Computed values

At the r2SCAN+rVV10 level, a FeAl6Ge2(10-10) slab (#189) (thickness t = 11.7 Å) shows an E_vac − E_F of 3.9 eV.

At the HSE12 level, Pd substituting for Ni in Na2NiH4 (I4/mmm) (1 in 9) shows a D(E) averaged from about 0.4 eV below to about 0.4 eV above E_F of 0.116 states/eV per atom.

According to r2SCAN+SOC, a substitutional Pt impurity at the Ag site in AuAg2 (#139) (on 1 of 18 sublattice sites) (remark: doubtful) has a D(E) averaged from about 0.4 eV below to about 0.4 eV above E_F of 0.240 states/eV per atom.

At the r²SCAN level, a sheet of MoVPt2Se8 (P2) (1 layer) (remark: doubtful) shows a highest spin magnetic moment among all atomic sites of 1.511 μ_B.

At the Stillinger-Weber (force field) level, ordered Hg0.4Zn0.6Se0.6Te0.4 (#8) shows an atomic volume of 27 Å³ per atom.

At the HSE03 level, Ru5Rh4Pt (Pm) shows a D(E) averaged from about 0.4 eV below to about 0.4 eV above E_F of 0.974 states/eV per atom.

At the rVV10 level, a CeAu4Zn2(100) slab (#139) (thickness t = 10.4 Å) shows a D(E) averaged from about 0.2 eV below to about 0.2 eV above E_F of 0.904 states/eV per atom, a spin polarization near the Fermi level of 66.62 % and a highest spin magnetic moment among all atomic sites of 0.971 μ_B.

At the GGA-PBEsol level, Sc6Al2N (Fm-3m) shows a D(E) averaged from about 0.4 eV below to about 0.4 eV above E_F of 0.805 states/eV per atom.

At the r²SCAN level, a substitutional As impurity at the Se site (next to 3 Cd and 1 Zn) in Cd2ZnSe3 (#157) (on 1 of 18 sublattice sites) shows a unit-cell edge length a of 7.279 angstrom, a length of lattice vector c of 6.968 angstrom, a ⟨d_NN⟩ (dopant site, 4-fold coordination) of 2.543 angstrom and a ΔV_atom/V_atom of -0.126 %.

According to HSE, Hg substituting for Cd in Rb2MgCdF6 (Fm-3m) (1 in 4) has a substitutional energy of 2.6 eV.

At the HLE17 level, a CsBiSTe(11-20) slab (#160) (thickness t = 13.0 Å) shows an electron affinity (EA) of 3.0 eV.

According to GGA-PBEsol, half-Heusler DyPtSb has a net spin moment of 1.6 Bohr magnetons per atom.

At the GGA-PBEsol level, NaLi2WO3F3 (#146) shows an atomic volume of 11 Å³ per atom.

According to rev-vdW-DF2, a substitutional Be impurity at the Bi site in R-phase bismuth ferrite (on 1 of 8 sublattice sites) has a total spin magnetic moment of the cell of 0.993 μ_B and a highest spin magnetic moment among all atomic sites of 3.598 μ_B.

At the GGA-PBEsol level, a substitutional Nb impurity at the Mo site in ScHfMo4 (#216) (on 1 of 16 sublattice sites) shows a D(E) averaged from about 0.4 eV below to about 0.4 eV above E_F of 0.857 states/eV per atom.

According to r²SCAN, a GaAl2P3(010) slab (#36) (thickness t = 10.0 Å) has a calculated band gap E_g of 2.1 eV.

According to HISS, the (010) surface of TiNi2CuAl2 (Amm2) (4.2 Å film) has a calculated band gap E_g of 0.0 eV.

At the TASK level, a Ca5MgS6(010) slab (#12) (thickness t = 11.8 Å) shows an ionisation energy of 4.5 eV.

At the DFT-LDA level, a Cs2RbAsF6(110) slab (#225) (thickness t = 13.3 Å) shows an electron affinity (EA) of 1.5 eV.

At the SCAN+rVV10 level, ordered Sn0.75Si0.25O2 (#21) shows a calculated band gap E_g of 2.3 eV.

According to r2SCAN+rVV10+SOC, Ba4BiTeO (#11) has a D(E) averaged from about 0.4 eV below to about 0.4 eV above E_F of 0.662 states/eV per atom.

According to r2SCANh, bismuth oxytelluride (#139) has a calculated widest gap in the density of states around E_F of 0.493 eV and a calculated energy separation between the highest filled and lowest empty states of 0.493 eV.

According to r²SCAN, a substitutional As impurity at the Te site (site 6 of 7) in Mg2Cd5Te7 (#160) (on 1 of 21 sublattice sites) has a unit-cell edge length a of 4.605 angstrom, a length of lattice vector c of 78.76 angstrom, a ⟨d_NN⟩ (dopant site, 4-fold coordination) of 2.604 angstrom and a ΔV_atom/V_atom of -1.129 %.

According to r2SCAN+rVV10, Na2Te3Mo3O16 (#5) has a calculated widest gap in the density of states around E_F of 2.687 eV and a calculated energy separation between the highest filled and lowest empty states of 2.687 eV. When it is measured, the band gap is 2.95 eV.